Simulation summary

ZnSc2S4 (space group Fd-3m, no. 227) by B3LYP => ΔHf -1.89 eV atom⁻¹
Pb4(BO3)2(SO4) (space group P21/c, no. 14) by AM05 => lattice parameter along the a axis 6.997 Å, lattice constant b 16.092 Å, lattice parameter c 9.622 Å, unit cell parameter beta 109.11 °
ilmenite nickel(II) titanate by revTPSS (remark: in its own antiferromagnetic order) => magnetic moment per atom 0.00 μB per atom; vs experimental value: saturation moment per atom 0.446 μB (in a saturating field, 1.5 K, pulsed-field magnetisation)
chalcopyrite cadmium germanium arsenide by B3LYP => shear modulus (isotropic average) 30.1 GPa, isotropic modulus of elasticity E 75.8 GPa, isotropic transverse contraction ratio 0.259, C11 84.2 GPa, C12 38.2 GPa, C13 38.3 GPa; vs experimental value: shear modulus 28 GPa, Young's modulus 74 GPa, Poisson's ratio 0.32, C11 94.5 GPa (chalcopyrite, single crystal, 290 K, ultrasonic wave velocity), C12 60.5 GPa (single crystal), C13 59.6 GPa (single crystal)
ilmenite iron(II) titanate (space group R-3, no. 148) by revPBE => ΔHf -2.07 eV atom⁻¹; vs experimental value: formation enthalpy -1231.9 kJ/mol (ilmenite, 298 K, internally consistent dataset, optimised value)
B1 rubidium fluoride by LAK (remark: without LO-TO splitting) => ω_max(Γ) 172 1/cm; vs experimental value: highest zone-centre phonon 156 cm⁻¹ (far-infrared reflection)
alpha-lithium orthoborate by r2SCAN => static dielectric constant 6.7; vs experimental value: static permittivity 5 (ceramic, microwave frequency, sintered at 600 C)
inverse Heusler Fe2CoGa by PBE => spin moment at the Fe site 2.56 μB, spin moment at the Co site 1.15 μB
stannite copper cobalt tin sulfide by r²SCAN+rVV10 (remark: without LO-TO splitting) => ω_max(Γ) 350 1/cm
Zn2In2S5 (space group R3m, no. 160) by r2SCAN => volume per atom 22.1 Å³/atom; vs experimental value: volume 22.00 Å³/atom (diffraction)
rock-salt strontium telluride (space group Fm-3m, no. 225) by SCAN => ΔHf -1.93 eV atom⁻¹
B2 cobalt aluminide by revPBE => C33 290 GPa, C44 137 GPa, C66 137 GPa
zinc-blende aluminum nitride by vdW-DF-cx (remark: without LO-TO splitting) => ω_max(Γ) 651 1/cm; vs experimental value: AlN (F-43m): highest zone-centre phonon 646 cm⁻¹ (film, infrared spectroscopic ellipsometry)
CsCl-type cesium bromide by vdW-DF2 => shear modulus (isotropic average) 8.46 GPa, isotropic modulus of elasticity E 21.5 GPa, isotropic transverse contraction ratio 0.268, C11 29.5 GPa, C12 8.4 GPa, C13 8.4 GPa; vs experimental value: shear modulus 8.9 GPa (298 K, Hill average of single-crystal elastic constants, ultrasonic), Young's modulus 22 GPa, Poisson's ratio 0.259 (polycrystal, 300 K, Hill average computed from single-crystal elastic constants), C11 30.63 GPa (CsCl type, single crystal, 298 K), C12 8.07 GPa (CsCl type, single crystal, 298 K)
Th3P4-type La3Se4 by PBE => lattice parameter along the a axis 9.097 Å; vs experimental value: a = 9.06 Å (diffraction)
skutterudite CeOs4P12 by LDA => C33 375 GPa, C44 124 GPa, C66 124 GPa